compound & symmetry & system & theory & result & experimental value \\
\hline
ordered Sn$_{0.5}$Ge$_{0.5}$O$_{2}$ & Cmmm & (100) in-plane biaxial strain of -2.4% & mBEEF & computed smallest direct gap 2.081 eV & - \\
Ag$_{2}$InS$_{4}$Sc & P222$_{1}$ & - & DFT (LDA) & computed smallest direct gap 1.244 eV & - \\
AgCuGeHgTe$_{4}$ & I$\bar{4}$ & uniaxial [110] strain of +0.8% & DFT-HSE06 & computed smallest direct gap 0.195 eV & - \\
ordered LaInO$_{2}$I$_{1.5}$Br$_{0.5}$ & I4mm & - & evGW0@PBEsol & computed smallest direct gap 1.736 eV & - \\
Al5N3PAs & Imm2 & - & DFT-r2SCAN & computed smallest direct gap 0.624 eV & - \\
I$_{4}$In$_{2}$Sn & C2/m & - & DD-RSH-CAM & computed smallest direct gap 2.402 eV & - \\
ordered Cs$_{0.6}$Na$_{0.4}$Cl$_{0.6}$I$_{0.2}$Br$_{0.2}$ & I$\bar{4}$m2 & - & B1WC & computed smallest direct gap 4.713 eV & - \\
C$_{18}$H$_{12}$Br$_{4}$ & P$\bar{1}$ & pressure: 8 GPa & HSE06+D3(BJ) & computed smallest direct gap 1.738 eV & - \\
Ge$_{2}$O$_{3}$Zn & P2$_{1}$/m & - & HLE16 & computed smallest direct gap 2.069 eV & - \\
ordered Cd$_{0.75}$Zn$_{0.25}$Se$_{0.25}$Te$_{0.75}$ & P3m1 & - & DFT-HSE06 & computed smallest direct gap 1.264 eV; median energy of the optical transitions 5.057 eV & - \\
CaSbS3 & R-3 & - & HSE06+D3(BJ) & computed smallest direct gap 2.637 eV & - \\
InPS$_{2}$Se$_{2}$ & P1 & - & GW (G0W0@r2SCAN) & computed smallest direct gap 3.217 eV & - \\
AlGeNaSe$_{4}$ & I$\bar{4}$ & constrained to the AgAlGeSe$_{4}$ lattice & DFT-PBEsol & computed smallest direct gap 1.929 eV & - \\
ordered Cs$_{0.75}$Na$_{0.25}$Te & Immm & - & DFT (LDA) & computed smallest direct gap 0.622 eV & - \\
AgGaTe2 & I-42d & at 2 GPa & CAM-B3LYP & computed smallest direct gap 3.623 eV & AgGaTe2 (I-42d) at ambient pressure: band gap 1.32 eV \\
B$_{2}$GaLuO$_{6}$ & R$\bar{3}$ & (0001) in-plane biaxial strain of -3% & DFT-HSE06 & computed smallest direct gap 7.102 eV & - \\